First-principles data

CdSe in R3m, No. 160
functional: r2SCAN
mean atomic volume: 29 Å³/atom
expt.: CdSe (P63mc): volume = 28.05 Å³/atom (diffraction)

Mg2RaTeS2 in Immm, No. 71
functional: PBEsol
mean atomic volume: 26 Å³/atom

half-Heusler PtTiGe
functional: PET-OMAD-S (machine-learned potential)
mean atomic volume: 17 Å³/atom

Zr3N4 in R-3m, No. 166
functional: BEEF-vdW
mean atomic volume: 12 Å³/atom
expt.: Zr3N4 (I-43d): volume = 10.94 Å³/atom (diffraction)

K2NaLiCu4Se4 in C2/m
functional: r²SCAN+D3(BJ)
mean atomic volume: 20 Å³/atom

antifluorite Rh2As
functional: HSE12
mean atomic volume: 15 Å³/atom

Mn2CaO8 in P-3m1, No. 164
functional: rVV10
mean atomic volume: 15 Å³/atom

MgHgO2 in R-3m, at 16 GPa
functional: AM05
mean atomic volume: 12 Å³/atom

ZrK2TeO6 in Fm-3m, No. 225
functional: SevenNet-0 (machine-learned potential)
mean atomic volume: 14 Å³/atom

rock-salt SrO
functional: WC
mean atomic volume: 17 Å³/atom
expt.: volume = 17.01 Å³/atom (diffraction)

HgGaBr4 in P-1, at 6 GPa
functional: optB88-vdW
mean atomic volume: 26 Å³/atom

Al2Ga3N4P in R3m, No. 160, under biaxial strain of -0.5% in the (10-10) plane
functional: HSE06
mean atomic volume: 12 Å³/atom

Li7TaO6 in R3, +1.2% biaxial strain in the (0001) plane
functional: r2SCAN
mean atomic volume: 9 Å³/atom

AlNiPtCo2Si in I212121, No. 24, under biaxial strain of -0.5% in the (100) plane
functional: HSE06
mean atomic volume: 13 Å³/atom

VRuPtAu in Pmmm, +3% biaxial strain in the (100) plane
functional: PBEsol
mean atomic volume: 15 Å³/atom

SnAgLa in P63mc, No. 186
functional: PBEsol
mean atomic volume: 26 Å³/atom

TlHg2AgSe2S2 in Cm, No. 8
functional: r²SCAN+SOC
mean atomic volume: 27 Å³/atom

Au2FeMn3C2 in Pm, No. 6
functional: PBEsol
mean atomic volume: 12 Å³/atom

LaZn3Ga in I4mm
functional: HSE06
mean atomic volume: 20 Å³/atom

BaMg2Cu2 in I4/mmm, -0.75% uniaxial strain along [001]
functional: PET-OMat-S (machine-learned potential)
mean atomic volume: 24 Å³/atom

C15 NbCr2 in Fd-3m
functional: HISS
mean atomic volume: 13 Å³/atom
expt.: volume = 14.13 Å³/atom (diffraction)

delafossite CuYO2 in R-3m, No. 166, under biaxial strain of +1% in the (11-20) plane
functional: r²SCAN+SOC
mean atomic volume: 15 Å³/atom

Hg5Se2Te3 in R3m
functional: Hartree-Fock
mean atomic volume: 35 Å³/atom

W2InGaO8 in Imm2, at 1.5 GPa
functional: HSE06
mean atomic volume: 11 Å³/atom

WCa3O6 in C2/m, No. 12, [100] axis strained uniaxially by -1.5%
functional: PBEsol
mean atomic volume: 13 Å³/atom
expt.: unstrained WCa3O6 (P21/c): volume = 12.91 Å³/atom (diffraction)

Ni2Pt7 in P-31m, No. 162
functional: MEAM (force field)
mean atomic volume: 14 Å³/atom

L12 Fe3Ge, under biaxial strain of -1.6% in the (001) plane
functional: SevenNet-l3i5 (machine-learned potential)
mean atomic volume: 12 Å³/atom
expt.: unstrained Fe3Ge (P63/mmc): volume = 12.21 Å³/atom (diffraction)

AgLa2Si in Fm-3m, No. 225
functional: PBEsol
mean atomic volume: 25 Å³/atom

Sr3Ba3B2P2O6 in P-6m2, No. 187
functional: LDA
mean atomic volume: 20 Å³/atom

AsOF in R-3m, No. 166
functional: PET-OMat-S (machine-learned potential)
mean atomic volume: 13 Å³/atom

LaSr2Si6 in P6/mmm, No. 191
functional: OFR2
mean atomic volume: 22 Å³/atom

K2PtS2 in Immm
functional: PET-OMat-S (machine-learned potential)
mean atomic volume: 25 Å³/atom
expt.: volume = 23.82 Å³/atom (diffraction)